Task: estimate the LDA result for Ga4N [Pm-3m].
Answer: lowest Γ-point phonon frequency excluding acoustic modes (imaginary reported as negative) -129.5 cm-1

Q: What does PBE+D3(BJ) give for MoWSe4 [P-6m2, no. 187] (+1.5% biaxial strain in the (0001) plane, other dimensions held)?
A: The lowest Γ-point phonon frequency excluding acoustic modes (imaginary reported as negative) is 26.15 cm-1.

Q: What does SevenNet-l3i5 (machine-learned potential) give for Ni5Pt4Fe2Mn [Pmmm, no. 47]?
A: The lowest Γ-point phonon frequency excluding acoustic modes (imaginary reported as negative) is 61.70 cm-1.

Q: What does revPBE give for NbRu2Al [P4/mmm]?
A: The lowest Γ-point phonon frequency excluding acoustic modes (imaginary reported as negative) is 154.8 cm-1.

Q: What does GFN1-xTB (tight binding) give for SiC [Pmma, no. 51]?
A: The lowest Γ-point phonon frequency excluding acoustic modes (imaginary reported as negative) is 166.1 cm-1.

Q: What does PBE give for c-BN (+3% biaxial strain in the (111) plane)?
A: The lowest Γ-point phonon frequency excluding acoustic modes (imaginary reported as negative) is 927.1 cm-1, the average ε∞ is 4.688, the long-wavelength refractive index n∞ averaged over polarisation directions is 2.165 and the birefringence (ne − no) is -0.051.
When unstrained BN (cubic, F-43m) is measured, the electronic permittivity is 4.5 (300 K). When unstrained BN (hexagonal layered (hBN), P63/mmc) is measured, the size of the birefringence is 0.9 (single crystal, at 250 nm, optically negative, imaging spectroscopic ellipsometry). When unstrained BN (zincblende, F-43m) is measured, the refractive index is 2.1 (300 K).

Task: estimate the PET-OMAD-S (machine-learned potential) result for CSi2N4 [P2_1/m, no. 11].
Answer: lowest Γ-point phonon frequency excluding acoustic modes (imaginary reported as negative) 126.5 cm-1

Task: estimate the PBEsol result for Mg3PAs [Pmm2, no. 25] (+3% biaxial strain in the (001) plane, other dimensions held).
Answer: lowest Γ-point phonon frequency excluding acoustic modes (imaginary reported as negative) 101.3 cm-1

Task: estimate the GFN1-xTB (tight binding) result for fluorite-type CoSi2 [Fm-3m] (-3% uniaxial strain along [111]).
Answer: lowest Γ-point phonon frequency excluding acoustic modes (imaginary reported as negative) 315.9 cm-1

Task: estimate the PBEsol result for In3Sc4N7 [C2/m, no. 12].
Answer: lowest Γ-point phonon frequency excluding acoustic modes (imaginary reported as negative) 115.2 cm-1

Task: estimate the PET-MAD-S 1.6 (machine-learned potential) result for MoAs [I4_1md, no. 109] (on the lattice of TaAs).
Answer: lowest Γ-point phonon frequency excluding acoustic modes (imaginary reported as negative) 108.4 cm-1

Task: estimate the LDA result for MoW [Cmmm, no. 65].
Answer: lowest Γ-point phonon frequency excluding acoustic modes (imaginary reported as negative) 144.1 cm-1